{"formula": "CrTiSi3C5", "sg": "P3m1", "case": "+0.5% biaxial strain in the (0001) plane", "xc": "DFT (LDA)", "net magnetization [μB/atom]": 0.20}
{"formula": "PdCo8", "sg": "I4/mmm", "case": "+3% biaxial strain in the (001) plane, other dimensions held", "xc": "DFT-PBEsol", "net magnetization [μB/atom]": 1.54}
{"formula": "MnC2N2SeS", "sg": "Cm", "xc": "DFT (r2SCAN)", "remark": "not the ground state", "net magnetization [μB/atom]": 0.71}
{"formula": "stannite CuMn₂InSe₄", "case": "(001) biaxial strain, ε_∥ = -2.25%, ε_⊥ = 0", "xc": "DFT-PBEsol", "net magnetization [μB/atom]": 0.00}
{"formula": "B2 TiCo", "sg": "Pm-3m", "xc": "r2SCAN+SOC", "net magnetization [μB/atom]": 0.43}
{"formula": "PdFe₈", "sg": "I4/mmm", "xc": "PBEsol+SOC", "net magnetization [μB/atom]": 2.34}
{"formula": "ilmenite NiTiO₃", "sg": "R3̄", "case": "[11̄00] axis strained uniaxially by +3%", "xc": "hybrid DFT (HSE06)", "remark": "not the ground state", "net magnetization [μB/atom]": 0.40, "observed": "unstrained NiTiO3 (R-3): saturation moment per atom = 0.446 μB (in a saturating field, 1.5 K, pulsed-field magnetisation)"}
{"formula": "CoPt3", "sg": "C2/m", "case": "+2.4% biaxial strain in the (001) plane", "xc": "hybrid DFT (HSE06)", "net magnetization [μB/atom]": 0.86, "observed": "unstrained Co0.25Pt0.75 (Pm-3m): saturation moment per atom = 0.61 μB"}
{"formula": "TiNb₂Co", "sg": "Imm2", "xc": "DFT (r2SCAN)", "net magnetization [μB/atom]": 0.28}
{"formula": "NiPtAl2", "sg": "P4/mmm", "case": "on the lattice of RuPtAl2", "xc": "optB88-vdW", "net magnetization [μB/atom]": 0.00}
{"formula": "Mn₈CN", "sg": "Fm3̄m", "xc": "DFT-PBEsol", "remark": "doubtful", "net magnetization [μB/atom]": 0.16}
{"formula": "SrTbZn₂Ga₂", "sg": "P3̄m1", "xc": "HISS", "net magnetization [μB/atom]": 1.02}